Calculated properties

Within r2SCAN, ScAuIn (P-62m) (no spin) is found to have a shear modulus of 55 GPa and a Young's modulus of 140 GPa.
PbBa₄Ra₄Ge₃ (Pm, #6) was studied in r2SCAN+rVV10, where its shear modulus equals 13 GPa and its Young's modulus equals 33 GPa.
RhBiBa₂N₂ (Cmmm, #65) (spin polarization neglected) was studied in r2SCAN+rVV10, where its shear modulus equals 26.6 GPa and its Young's modulus equals 68.7 GPa.
Within r2SCAN, B19 PtMo is found to have a shear modulus of 150 GPa and a Young's modulus of 385 GPa.
Within r2SCAN+rVV10, TaNdO₄ (Pnma, #62) is found to have a shear modulus of 66.8 GPa and a Young's modulus of 171 GPa.
fluorite-type Al₂Cu (Fm3̄m, #225) was studied in r2SCAN, where its shear modulus equals 62 GPa and its Young's modulus equals 156 GPa. When Al2Cu (I4/mcm) is measured, the shear modulus is 41.4 GPa (4.2 K, ultrasonic pulse-echo) and the Young's modulus is 110 GPa.
LiRh2In (Fm-3m) was studied in r2SCAN, where its shear modulus equals 48 GPa and its Young's modulus equals 129 GPa.
Within r2SCAN+rVV10, PbTlF₃ (P4/nmm, #129) is found to have a shear modulus of 16 GPa and a Young's modulus of 41 GPa.